Simulation summary

KSrBiO3 (P3), temperature: 300 by Boltzmann equation in PET-MAD, on a structure that the potential relaxed and DFT didn't → mean lattice thermal conductivity κL at 300 K (BTE, machine learning potential) 1.20 W m⁻¹ K⁻¹, largest eigenvalue of the κl tensor at 300 K (MLIP + BTE) 1.48 W m⁻¹ K⁻¹, lattice contribution to the thermal conductivity at 300 K, minimized over direction (Boltzmann equation, ML interatomic potential) 0.64 W m⁻¹ K⁻¹, highest-to-lowest directional ratio of lattice thermal conductivity κl at 300 K obtained by solving the BTE with a machine learning potential (MLP) 2.32, κL,avg (300 K, isotopically pure, BTE, MLIP) 1.20 W m⁻¹ K⁻¹, mean relative phonon linewidth at 300 K (BTE, machine-learning potential) 5.8 %
ordered Cs0.5K0.5Bi (P212121), temperature: 300 by Boltzmann equation in PET-MAD, on a structure that the potential relaxed and DFT didn't → mean lattice thermal conductivity κL at 300 K (BTE, machine learning potential) 0.23 W m⁻¹ K⁻¹, largest eigenvalue of the κl tensor at 300 K (MLIP + BTE) 0.32 W m⁻¹ K⁻¹, lattice contribution to the thermal conductivity at 300 K, minimized over direction (Boltzmann equation, ML interatomic potential) 0.18 W m⁻¹ K⁻¹, highest-to-lowest directional ratio of lattice thermal conductivity κl at 300 K obtained by solving the BTE with a machine learning potential (MLP) 1.83, κL,avg (300 K, isotopically pure, BTE, MLIP) 0.23 W m⁻¹ K⁻¹, mean relative phonon linewidth at 300 K (BTE, machine-learning potential) 5.5 %
2H-LiTaS2 (P63/mmc), temperature: 300 by Boltzmann equation in PET-MAD, on a structure that the potential relaxed and DFT didn't → mean lattice thermal conductivity κL at 300 K (BTE, machine learning potential) 5.37 W m⁻¹ K⁻¹, largest eigenvalue of the κl tensor at 300 K (MLIP + BTE) 7.00 W m⁻¹ K⁻¹, lattice contribution to the thermal conductivity at 300 K, minimized over direction (Boltzmann equation, ML interatomic potential) 2.11 W m⁻¹ K⁻¹, highest-to-lowest directional ratio of lattice thermal conductivity κl at 300 K obtained by solving the BTE with a machine learning potential (MLP) 3.32, κL,avg (300 K, isotopically pure, BTE, MLIP) 5.40 W m⁻¹ K⁻¹, mean relative phonon linewidth at 300 K (BTE, machine-learning potential) 2.7 %
Na2InReO6 (P21/c), temperature: 300 by Boltzmann equation in PET-MAD, on a structure that the potential relaxed and DFT didn't → mean lattice thermal conductivity κL at 300 K (BTE, machine learning potential) 3.17 W m⁻¹ K⁻¹, largest eigenvalue of the κl tensor at 300 K (MLIP + BTE) 3.53 W m⁻¹ K⁻¹, lattice contribution to the thermal conductivity at 300 K, minimized over direction (Boltzmann equation, ML interatomic potential) 2.67 W m⁻¹ K⁻¹, highest-to-lowest directional ratio of lattice thermal conductivity κl at 300 K obtained by solving the BTE with a machine learning potential (MLP) 1.32, κL,avg (300 K, isotopically pure, BTE, MLIP) 3.17 W m⁻¹ K⁻¹, mean relative phonon linewidth at 300 K (BTE, machine-learning potential) 3.0 %
terbium oxide chloride (R-3m), temperature: 300 by Boltzmann equation in PET-OMat, on a structure that the potential relaxed and DFT didn't → mean lattice thermal conductivity κL at 300 K (BTE, machine learning potential) 11.90 W m⁻¹ K⁻¹, κL,avg (300 K, isotopically pure, BTE, MLIP) 11.99 W m⁻¹ K⁻¹, mean relative phonon linewidth at 300 K (BTE, machine-learning potential) 1.5 %, fractional contribution of the wave-like channel to κph at T = 300 K from the BTE using a machine-learning potential (MLP) 1 %, fractional four-phonon scattering rate Γ4/Γ_tot of heat-carrying phonons at 300 K from the Boltzmann transport equation (BTE) using an ML interatomic potential 4 %, thermal-conductivity-weighted median phonon mean free path at 300 K from the BTE with a machine-learning interatomic potential 52.0 nm
CaZn2P2 (P-3m1), temperature: 300, grain: 50 by Boltzmann equation in PET-MAD, on a structure that the potential relaxed and DFT didn't → mean lattice thermal conductivity κL at 300 K (BTE, machine learning potential) 6.39 W m⁻¹ K⁻¹, largest eigenvalue of the κl tensor at 300 K (MLIP + BTE) 6.98 W m⁻¹ K⁻¹, lattice contribution to the thermal conductivity at 300 K, minimized over direction (Boltzmann equation, ML interatomic potential) 5.22 W m⁻¹ K⁻¹, highest-to-lowest directional ratio of lattice thermal conductivity κl at 300 K obtained by solving the BTE with a machine learning potential (MLP) 1.34, κL,avg (300 K, isotopically pure, BTE, MLIP) 6.64 W m⁻¹ K⁻¹, mean relative phonon linewidth at 300 K (BTE, machine-learning potential) 2.2 %; vs experimental value: thermal conductivity = 3.3 W/(m K) (295 K, experimental lattice thermal conductivity)
In2Se5 (I4/m), temperature: 300 by Boltzmann equation in PET-MAD, on a structure that the potential relaxed and DFT didn't → mean lattice thermal conductivity κL at 300 K (BTE, machine learning potential) 1.94 W m⁻¹ K⁻¹, largest eigenvalue of the κl tensor at 300 K (MLIP + BTE) 2.53 W m⁻¹ K⁻¹, lattice contribution to the thermal conductivity at 300 K, minimized over direction (Boltzmann equation, ML interatomic potential) 1.64 W m⁻¹ K⁻¹, highest-to-lowest directional ratio of lattice thermal conductivity κl at 300 K obtained by solving the BTE with a machine learning potential (MLP) 1.54, κL,avg (300 K, isotopically pure, BTE, MLIP) 1.95 W m⁻¹ K⁻¹, mean relative phonon linewidth at 300 K (BTE, machine-learning potential) 3.6 %
Cs3NaTiO4 (P212121), temperature: 300 by Boltzmann equation in PET-MAD, on a structure that the potential relaxed and DFT didn't → mean lattice thermal conductivity κL at 300 K (BTE, machine learning potential) 0.53 W m⁻¹ K⁻¹, largest eigenvalue of the κl tensor at 300 K (MLIP + BTE) 0.74 W m⁻¹ K⁻¹, lattice contribution to the thermal conductivity at 300 K, minimized over direction (Boltzmann equation, ML interatomic potential) 0.36 W m⁻¹ K⁻¹, highest-to-lowest directional ratio of lattice thermal conductivity κl at 300 K obtained by solving the BTE with a machine learning potential (MLP) 2.06, κL,avg (300 K, isotopically pure, BTE, MLIP) 0.53 W m⁻¹ K⁻¹, mean relative phonon linewidth at 300 K (BTE, machine-learning potential) 7.3 %
CuZn3RhO5 (R3m), temperature: 300 by Boltzmann equation in PET-MAD, on a structure that the potential relaxed and DFT didn't → mean lattice thermal conductivity κL at 300 K (BTE, machine learning potential) 23.11 W m⁻¹ K⁻¹, largest eigenvalue of the κl tensor at 300 K (MLIP + BTE) 27.76 W m⁻¹ K⁻¹, lattice contribution to the thermal conductivity at 300 K, minimized over direction (Boltzmann equation, ML interatomic potential) 13.82 W m⁻¹ K⁻¹, highest-to-lowest directional ratio of lattice thermal conductivity κl at 300 K obtained by solving the BTE with a machine learning potential (MLP) 2.01, κL,avg (300 K, isotopically pure, BTE, MLIP) 24.98 W m⁻¹ K⁻¹, mean relative phonon linewidth at 300 K (BTE, machine-learning potential) 0.6 %
ordered Ge0.5Si0.5 (Pmma), temperature: 300 by Boltzmann equation in PET-MAD, on a structure that the potential relaxed and DFT didn't → mean lattice thermal conductivity κL at 300 K (BTE, machine learning potential) 40.15 W m⁻¹ K⁻¹, largest eigenvalue of the κl tensor at 300 K (MLIP + BTE) 47.12 W m⁻¹ K⁻¹, lattice contribution to the thermal conductivity at 300 K, minimized over direction (Boltzmann equation, ML interatomic potential) 28.13 W m⁻¹ K⁻¹, highest-to-lowest directional ratio of lattice thermal conductivity κl at 300 K obtained by solving the BTE with a machine learning potential (MLP) 1.67, κL,avg (300 K, isotopically pure, BTE, MLIP) 44.68 W m⁻¹ K⁻¹, mean relative phonon linewidth at 300 K (BTE, machine-learning potential) 0.4 %
orthorhombic strontium monouranate, temperature: 300 by Boltzmann equation in PET-OMat, on a structure that the potential relaxed and DFT didn't → mean lattice thermal conductivity κL at 300 K (BTE, machine learning potential) 1.60 W m⁻¹ K⁻¹, largest eigenvalue of the κl tensor at 300 K (MLIP + BTE) 2.02 W m⁻¹ K⁻¹, lattice contribution to the thermal conductivity at 300 K, minimized over direction (Boltzmann equation, ML interatomic potential) 1.05 W m⁻¹ K⁻¹, highest-to-lowest directional ratio of lattice thermal conductivity κl at 300 K obtained by solving the BTE with a machine learning potential (MLP) 1.93, κL,avg (300 K, isotopically pure, BTE, MLIP) 1.60 W m⁻¹ K⁻¹, mean relative phonon linewidth at 300 K (BTE, machine-learning potential) 5.0 %
LiNbO3-type MgTiO3 (R3c), temperature: 300 by Boltzmann equation in PET-MAD, on a structure that the potential relaxed and DFT didn't → mean lattice thermal conductivity κL at 300 K (BTE, machine learning potential) 13.15 W m⁻¹ K⁻¹, largest eigenvalue of the κl tensor at 300 K (MLIP + BTE) 13.57 W m⁻¹ K⁻¹, lattice contribution to the thermal conductivity at 300 K, minimized over direction (Boltzmann equation, ML interatomic potential) 12.3 W m⁻¹ K⁻¹, highest-to-lowest directional ratio of lattice thermal conductivity κl at 300 K obtained by solving the BTE with a machine learning potential (MLP) 1.10, κL,avg (300 K, isotopically pure, BTE, MLIP) 13.32 W m⁻¹ K⁻¹, mean relative phonon linewidth at 300 K (BTE, machine-learning potential) 1.3 %; vs experimental value: MgTiO3 (R-3): thermal conductivity = 6.7 W/(m K) (ceramic, 298 K, 1.7% porosity)
SrThN2 (R-3m), temperature: 300 by Boltzmann equation in PET-MAD, on a structure that the potential relaxed and DFT didn't → mean lattice thermal conductivity κL at 300 K (BTE, machine learning potential) 6.58 W m⁻¹ K⁻¹, largest eigenvalue of the κl tensor at 300 K (MLIP + BTE) 7.58 W m⁻¹ K⁻¹, lattice contribution to the thermal conductivity at 300 K, minimized over direction (Boltzmann equation, ML interatomic potential) 4.57 W m⁻¹ K⁻¹, highest-to-lowest directional ratio of lattice thermal conductivity κl at 300 K obtained by solving the BTE with a machine learning potential (MLP) 1.66, κL,avg (300 K, isotopically pure, BTE, MLIP) 6.59 W m⁻¹ K⁻¹, mean relative phonon linewidth at 300 K (BTE, machine-learning potential) 3.4 %
LaCoTeO6 (P312), temperature: 300 by Boltzmann equation in PET-OMat, on a structure that the potential relaxed and DFT didn't → mean lattice thermal conductivity κL at 300 K (BTE, machine learning potential) 7.65 W m⁻¹ K⁻¹, largest eigenvalue of the κl tensor at 300 K (MLIP + BTE) 7.98 W m⁻¹ K⁻¹, lattice contribution to the thermal conductivity at 300 K, minimized over direction (Boltzmann equation, ML interatomic potential) 7.00 W m⁻¹ K⁻¹, highest-to-lowest directional ratio of lattice thermal conductivity κl at 300 K obtained by solving the BTE with a machine learning potential (MLP) 1.14, κL,avg (300 K, isotopically pure, BTE, MLIP) 7.70 W m⁻¹ K⁻¹, mean relative phonon linewidth at 300 K (BTE, machine-learning potential) 0.9 %
barytocalcite Ba0.5Ca0.5CO3, temperature: 300 by Boltzmann equation in PET-MAD, on a structure that the potential relaxed and DFT didn't → mean lattice thermal conductivity κL at 300 K (BTE, machine learning potential) 1.17 W m⁻¹ K⁻¹, largest eigenvalue of the κl tensor at 300 K (MLIP + BTE) 1.44 W m⁻¹ K⁻¹, lattice contribution to the thermal conductivity at 300 K, minimized over direction (Boltzmann equation, ML interatomic potential) 0.92 W m⁻¹ K⁻¹, highest-to-lowest directional ratio of lattice thermal conductivity κl at 300 K obtained by solving the BTE with a machine learning potential (MLP) 1.56, κL,avg (300 K, isotopically pure, BTE, MLIP) 1.19 W m⁻¹ K⁻¹, mean relative phonon linewidth at 300 K (BTE, machine-learning potential) 7.5 %
Na2Pt(BO3)2 (R-3), temperature: 300, grain: 20 by Boltzmann equation in PET-MAD (on a structure that the potential relaxed and DFT didn't) → mean lattice thermal conductivity κL at 300 K (BTE, machine learning potential) 6.10 W m⁻¹ K⁻¹, largest eigenvalue of the κl tensor at 300 K (MLIP + BTE) 7.30 W m⁻¹ K⁻¹, lattice contribution to the thermal conductivity at 300 K, minimized over direction (Boltzmann equation, ML interatomic potential) 3.70 W m⁻¹ K⁻¹, highest-to-lowest directional ratio of lattice thermal conductivity κl at 300 K obtained by solving the BTE with a machine learning potential (MLP) 1.98, κL,avg (300 K, isotopically pure, BTE, MLIP) 6.20 W m⁻¹ K⁻¹, mean relative phonon linewidth at 300 K (BTE, machine-learning potential) 2.1 %